At the r²SCAN level, BiPtTe [Pmn21] (+0.8% strain applied along the [001] axis) shows a density of states within about 0.2 eV of the Fermi level of 0.511 states/eV per atom, an energy relative to the unstrained cell of 0.543 meV/atom and a uniaxial stress, positive in tension of 0.776 GPa.
At the LDA level, MoTa4 [R-3m] shows a density of states within about 0.2 eV of the Fermi level of 1.069 states/eV per atom.
At the LDA level, IrAuTe2 [R-3m] (remark: doubtful: the gap is so narrow that the bands may be crossed or inverted) shows a computed band gap of 0.1 eV.
According to r²SCAN, ZnHgMgSe3 [Pmm2] (remark: without LO-TO splitting) has a highest zone-center phonon of 328 cm-1.
According to GGA-PBEsol, RhMgNaH6 [F-43m] has a bulk modulus of 53 GPa.
At the HSE level, NiMo2W [I4/mmm] shows a formation energy of 0.3 eV/atom.
According to PET-MAD-S 1.6 (machine-learned potential), YAcNa2S4 [P2/m] (P = 4.5 GPa) has a volume of 23 Å³/atom.
At the PET-OMAD-S+D3(BJ) (machine-learned potential) level, HgTi2Cl4 [C2/m] (P = 1 GPa) (remark: without LO-TO splitting) shows a highest zone-center phonon of 395 cm-1.
At the r²SCAN level, Co3Ge [Pm-3m] shows a lowest optical phonon at the zone centre (negative if imaginary) of 158.1 cm⁻¹.
At the HSE level, SrO2 [C2/c] (P = 2.5 GPa) shows a computed band gap of 5.1 eV.
At the HSE12 level, BiLaBa2O6 [C2/m] (-1.5% strain applied along the [010] axis) shows a lowest optical phonon at the zone centre (negative if imaginary) of 48.32 cm⁻¹.
At the HSE level, AlGaZnS2O2 [C2] (+2% equibiaxial strain in (001), other strain components zero) shows a mean distance to the nearest neighbour of 1.983 Å, a shortest distance from Al to its first shell of neighbours of 1.785 Å and a longest distance from Al to its first shell of neighbours of 1.785 Å.
According to GGA-PBEsol, Zn3Ag2 [R-3m] (remark: without LO-TO splitting) has a highest zone-center phonon of 173 cm-1.
According to r²SCAN, Rb2HfCl2I4 [C2/m] (+1% uniaxial strain along [100]) has a volume of 39 Å³/atom.
According to GGA-PBEsol, AlFePtTi [I-4m2] has a volume of 13 Å³/atom.
At the WC level, LuLaCa2 [P4mm] shows a density of states within about 0.2 eV of the Fermi level of 1.326 states/eV per atom and a mean Fermi velocity of 1.577 10⁵ m/s.
According to SOGGA, Sn2Cu2Ag [P-6m2] has a density of states within about 0.2 eV of the Fermi level of 0.360 states/eV per atom.
At the GGA-PBEsol level, ScCeSi [I4/mmm] (remark: without LO-TO splitting) shows a highest zone-center phonon of 272 cm-1.
According to r²SCAN, ordered In0.6Al0.4P0.2Sb0.8 [R3m] has a formation energy of -0.3 eV/atom.
At the GGA-PBEsol level, Zn4RhNi [I4/mmm] shows a volume of 15 Å³/atom.
At the r²SCAN level, TlSe-type In0.5Ga0.5Te [I4/mcm] (+2% equibiaxial strain in (110), other strain components zero) (remark: doubtful) shows a lowest optical phonon at the zone centre (negative if imaginary) of -35.28 cm⁻¹.
According to PET-MAD-S 1.6 (machine-learned potential), chalcopyrite ZnSiAs2 [I-42d] (P = 1.5 GPa) has a mean lattice thermal conductivity at 300 K of 26.44 W/(m K), a lattice thermal conductivity across the c axis at 300 K of 27.07 W/(m K), a lattice thermal conductivity along the c axis at 300 K of 25.19 W/(m K) and a mean lattice thermal conductivity at 300 K with a single isotope of each element of 27.61 W/(m K). In experiments on ZnSiAs2 (I-42d) at ambient pressure, the thermal conductivity is 0.14 W/(cm K), or 14 W/(m K) (300 K) and the thermal conductivity is 14 W/(m K) (300 K).
At the HSE level, AlPd2Mg [Fm-3m] (remark: doubtful: it includes the strain energy of another functional's geometry) shows a formation energy of -1.0 eV/atom.
According to SevenNet-l3i5 (machine-learned potential), BaSr3Au4Sn2 [C2] has a volume of 29 Å³/atom.
According to HSE, ordered Cd0.25Zn0.75Se0.75Te0.25 [R3m] has an electron effective mass of 0.12 m_e.
According to GGA-PBEsol, Ti2HfC3 [P-3m1] (P = 10 GPa) has a computed band gap of 0.0 eV.
At the TPSS level, ordered Si0.5Ge0.5 [P-3m1] (biaxial ε∥ = +0.75%, (0001) plane) shows a volume of 21 Å³/atom.
According to r²SCAN, Ag5Sr [F-43m] (in the unit cell of LaAg5) has a mean distance to the nearest neighbour of 2.939 Å and a mean distance from the Sr site to its 16 nearest neighbours of 3.308 Å.
According to PBEsol+SOC, Mo3RhPt2 [P4/mmm] (on the lattice of Ta3RhPt2) has a computed band gap of 0.0 eV.
At the r2SCAN+rVV10 level, Mn2MgSe2Te [Imm2] (in the unit cell of MgZn2Se2Te) shows a magnetic moment of 1.7 μB/atom.
According to PET-OMat-S (machine-learned potential), ordered SnS0.5Se1.5 [C2] (remark: without LO-TO splitting) has a highest zone-center phonon of 312 cm-1.
According to PET-OMat-S (machine-learned potential), D019 Fe3Sn [P63/mmc] (-0.5% uniaxial strain along [1-100]) has a lowest optical phonon at the zone centre (negative if imaginary) of 107.8 cm⁻¹.